| crystal | symmetry | system | method | remark | result | experimental value |
|---|---|---|---|---|---|---|
| CaAg2SiSe2S2 | C2 | - | r2SCAN+D3(BJ) | - | mean electron mass 0.25 electron masses | - |
| hexagonal tungsten disilicide | P6_222 | +0.5% [1-100] uniaxial strain | r2SCAN+rVV10+SOC | - | energy relative to the unstrained cell 0.424 meV/atom; uniaxial stress, positive in tension 2.037 GPa | - |
| CoSi2Zr2 | Immm | - | r2SCAN+rVV10 | - | density of states within about 0.2 eV of the Fermi level 0.546 states/eV per atom | - |
| Be2SSe2Te3Zn4 | Cm | - | HSE06 | - | calculated band gap 2.13 eV | - |
| La3CuO6 | P2/m | - | SevenNet-0 (machine-learned potential) | - | volume 15.1 Å³ per atom | - |
| HfS3Se7Zr4 | P3m1 | - | vdW-DF2 | - | energy of formation -1.50 eV per atom | - |
| CdHgMgSe3 | Cm | - | PBEsol | - | bulk modulus 50 GPa | - |
| InAl2P2N | I-4m2 | - | PET-OMat-S (machine-learned potential) | - | shear modulus (Hill average) 43.75 GPa; Young's modulus (Hill average) 113.2 GPa; elastic constant C11 164.3 GPa; elastic constant C12 52.74 GPa; elastic constant C13 72.15 GPa; elastic constant C33 109.7 GPa | - |
| EuFeCoP2 | I-4m2 | - | rMS-RPBEl | - | net moment 1.39 μB per atom | - |
| B1 niobium carbide | - | +2.25% axial strain along [111] at fixed cross-section | r2SCAN | without LO-TO splitting | top optical phonon 488 cm⁻¹ | unstrained NbC (Fm-3m): zone-centre TO phonon 17 THz (zone-centre optical mode, TO and LO not distinguished) |
| H6Mg2Sr | P4/mmm | - | HSE06 | without LO-TO splitting | top optical phonon 1783 cm⁻¹ | - |
| PtSe | R3m | - | HISS | - | calculated band gap 0.00 eV | - |
| KY2FeO6 | R-3 | - | PBEsol | - | energy of formation -2.38 eV per atom | - |
| BCaNi3 | P4mm | - | AM05 | - | density of states within about 0.2 eV of the Fermi level 0.499 states/eV per atom | - |
| Hg2LiSe2Te2Tl | C2 | - | MACE-MPA-0 (machine-learned potential) | - | energy of formation -0.38 eV per atom | - |
| HfO8Zr3 | C222 | - | PBEsol | - | elastic Debye temperature 369.8 K | - |
| AlAsGa3Sb3 | P3m1 | - | r2SCAN+SOC | - | volume 27.5 Å³ per atom | - |
| Hg2MgS6Zn3 | P3m1 | at 0.5 gigapascals | evGW0@r2SCAN | - | calculated band gap 1.96 eV | - |
| AlCuNb | P4/nmm | - | r2SCAN | - | resistivity times mean free path, ρλ (along c) 24.31 10⁻¹⁶ Ω m² | - |
| Ni2Si2Ti | P4/mbm | - | PET-OMat-S (machine-learned potential) | - | bulk modulus 170 GPa | - |
| CuMgZn | Pm | - | PET-MAD-S 1.6 (machine-learned potential) | doubtful | shear modulus (Hill average) 30.35 GPa; Young's modulus (Hill average) 80.67 GPa; Poisson's ratio (Hill average) 0.329; longitudinal speed of sound in a polycrystal 4.552 km/s; transverse speed of sound in a polycrystal 2.299 km/s; elastic Debye temperature 312.8 K | - |
| BiIn4Sb3 | P-43m | +1.6% [001] uniaxial strain | MACE-MPA-0 (machine-learned potential) | - | volume 37.0 Å³ per atom | - |
| chromatite (calcium chromate) | - | - | r2SCAN | - | volume 13.8 Å³ per atom | volume 13.89 Å³/atom (diffraction) |
| BaMgS2 | Cmcm | - | PBEsol | - | volume 25.5 Å³ per atom | - |
| CdHgO2 | R-3m | - | r2SCAN | - | volume 16.4 Å³ per atom | CdHgO2 (C2/m): volume 15.04 Å³/atom (diffraction) |
| CsScCdI6 | P312 | - | GAM | - | mean electron mass 1.09 electron masses | - |
| Cl3RbV | P6_3/mmc | - | PBEsol | not the ground state | volume 24.2 Å³ per atom | volume 25.77 Å³/atom (diffraction) |
| Fe3Rh4Ge | P4/mmm | at 8 GPa | r2SCAN+rVV10 | - | density of states within about 0.2 eV of the Fermi level 0.627 states/eV per atom; spin polarisation near the Fermi level -63.73 %; largest spin moment on one atom 3.359 μB | - |
| AsZr2 | P4/nmm | - | PBEsol | - | energy of formation -0.95 eV per atom | - |
| Cu4HfPd | F-43m | - | PBEsol | - | volume 13.1 Å³ per atom | - |
| TiRu2In | Fm-3m | - | PET-OMat-S (machine-learned potential) | without LO-TO splitting | top optical phonon 207 cm⁻¹ | - |
| Cu2GaLaTi | I-4m2 | - | r2SCAN | - | resistivity from phonons at 300 K (in the basal plane) 98.79 μΩ cm; resistivity from phonons at 300 K (along c) 102.4 μΩ cm; electron-phonon coupling constant λ 0.446; electrons' mean free path at 300 K 2.554 nm | - |